When CsRbK2I4 in P2/m (at 1 GPa) is calculated with SevenNet-0 (machine-learned potential), the cell volume per atom is 47.1 Å3/atom.

We ran HSE06 on Pt2AgAu in P2/m (+2% biaxial strain in the (001) plane) and found that its cell volume per atom is 16.4 Å3/atom.

We ran r2SCAN+D3(BJ) on K₂SiF₂Cl₄ in C2/m, no. 12 (remark: doubtful: it includes the strain energy of another functional's geometry) and found that its ΔE_f is -2.33 eV per atom.

When AsOF in P-1 (at 4 GPa) is calculated with PBEsol+D3, the cell volume per atom is 12.8 Å3/atom.

When Y₃PtAl₃Sn₂ in P6̄2m, no. 189 is calculated with PBEsol, the density of states N(E) averaged over approximately E_F ± 0.2 eV is 0.494 states/eV per atom.

We ran r2SCAN on CdAl₂Te₄ in I422, no. 97 and found that its computed E_gap is 0.00 eV.

We ran r2SCAN on Ga₇Sb₅As₂ in R3m, no. 160 and found that its lowest zone-center optical phonon frequency (negative if imaginary) is 29.13 cm-1.

When SnSi5 in P3m1 is calculated with HSE06, the computed minimum vertical band gap is 1.044 eV.

We ran PBEsol on ordered Mg₀.₅Cd₀.₅Te in I4̄2d, no. 122 and found that its lowest zone-center optical phonon frequency (negative if imaginary) is 38.99 cm-1, its average lattice thermal conductivity at 300 K is 4.549 W m⁻¹ K⁻¹, its basal-plane (⊥ c) lattice thermal conductivity at T = 300 K is 4.419 W m⁻¹ K⁻¹, its c-axis phonon thermal conductivity κ_ph at T = 300 K is 4.810 W m⁻¹ K⁻¹ and its isotopically pure lattice thermal conductivity κ_pure at 300 K, averaged over x, y and z is 4.620 W m⁻¹ K⁻¹.

We ran PBEsol on Ca2NI in P63/mmc and found that its lowest zone-center optical phonon frequency (negative if imaginary) is 52.22 cm-1, its one-third of the trace of the high-frequency dielectric tensor is 5.849, its direction-averaged n(0) is 2.418 and its n_e − n_o is 0.014.

When ordered Zn₂Sn₀.₇₅Ge₀.₂₅O₄ in Cm, no. 8 is calculated with rigid-ion Morse (force field), the Debye temperature Θ_D from the average sound velocity is 415.8 K.

In experiments on ZnSO4 (Pnma), the volume is 11.48 Å³/atom (diffraction). When ZnSO4 in I-4 is calculated with PET-MAD-S 1.6 (machine-learned potential), the cell volume per atom is 14.8 Å3/atom.

When BaPdZn3 in I4mm is calculated with r2SCAN+SOC, the density of states N(E) averaged over approximately E_F ± 0.2 eV is 0.513 states/eV per atom.

We ran LDA on Ta₂Ru₂PtCo₃ in C2/m, no. 12 and found that its density of states N(E) averaged over approximately E_F ± 0.2 eV is 0.970 states/eV per atom.

We ran HSE06 on Cu₂ZnICl₃ in Cm, no. 8 and found that its computed E_gap is 3.03 eV.

When ScGa₂ in P6/mmm, no. 191 is calculated with LDA (remark: doubtful: it includes the strain energy of another functional's geometry), the ΔE_f is -0.64 eV per atom.